DFT results

compound; space group; case; experiment; functional; remark; result
LuZr3; P-6m2; -; -; r²SCAN; -; atomic volume 24.6 Å3/atom
CaSiO2S; P4mm; -; -; LAK; -; ΔEf -2.41 eV per atom
ZnGa2GeN4; Pmm2; on the lattice of ZnGa2SnN4; unstrained ZnGa2GeN4 (alloy, P63mc): band gap 3.02 eV; HSE12; -; computed band gap 1.75 eV
ScZr2Al6; P6/mmm; on the lattice of ScZr2Ga6; -; HISS; -; computed band gap 0.00 eV
HfTaGa; P4/nmm; -; -; SCAN; doubtful; DOS near EF (about ±0.4 eV) 0.674 states/eV per atom
Ba3Ca2SnS6; C2; on the lattice of Ba3Pb2SnS6; -; LDA; -; computed band gap 1.91 eV
Cs2K2BeAs2; R-3m; -; -; HISS; -; computed band gap 1.56 eV
K2CuIrH6; P-3m1; -; -; r²SCAN; -; atomic volume 13.8 Å3/atom
GaAlP2; R-3m; +2% biaxial strain in the (0001) plane; -; SOGGA; -; softest optical mode frequency at q = 0 (negative if unstable) 55.05 cm^-1
Si2CGe; Fmm2; -0.8% uniaxial strain along [001]; -; r²SCAN; -; softest optical mode frequency at q = 0 (negative if unstable) 161.2 cm^-1
K2Na2OSe; P4mm; +0.8% biaxial strain in the (100) plane; -; GGA-PBEsol; -; "softest optical mode frequency at q = 0 (negative if unstable) -48.06 cm^-1; mean high-frequency relative permittivity 3.817; long-wavelength index of refraction (isotropic average) 1.954"
HfTi4S4Se6; P3m1; -2.4% uniaxial strain along [1-100]; -; optB88-vdW; -; DOS near EF (about ±0.4 eV) 0.332 states/eV per atom
AgZn2AlTe4; I-42m; -; -; r²SCAN; -; computed band gap 1.58 eV
NaLa2TaO6; P2_1/c; +1.5% shear strain between [010] and [100]; -; GGA-PBEsol; -; softest optical mode frequency at q = 0 (negative if unstable) 58.06 cm^-1
YOs2Si2; I4/mmm; -; -; LDA+U+SOC; -; DOS near EF (about ±0.4 eV) 0.573 states/eV per atom
RbK2NaBr4; P2/m; -1.5% biaxial strain in the (001) plane; -; MACE-MPA-0 (machine-learned potential); -; atomic volume 35.9 Å3/atom